First-principles data

r2SCAN meta-GGA predicts that Sr5CoP4 (space group #63) has a volume of 31 Å³/atom.
r2SCAN meta-GGA gives Mn2Co5Sb (space group #38) a volume of 13 Å³/atom.
r2SCAN meta-GGA predicts that GeIr2O5 (space group #2) has a volume of 11 Å³/atom.
r2SCAN+U predicts that ZnCrF4 (space group P21/c) has a volume of 12 Å³/atom.
r2SCAN+rVV10 predicts that Cu2MgGeSe4 (space group #7) has a volume of 22 Å³/atom.
r2SCAN meta-GGA predicts that SrZr2NbN5 (space group #2) has a volume of 13 Å³/atom.
r2SCAN meta-GGA gives Cr5Si3 (space group #22) a volume of 13 Å³/atom. Measurements on Cr5Si3 (I4/mcm) find a volume of 12.18 Å³/atom (diffraction).
r2SCAN+rVV10 predicts that AuCrSnTe5 (space group #8) has a volume of 31 Å³/atom.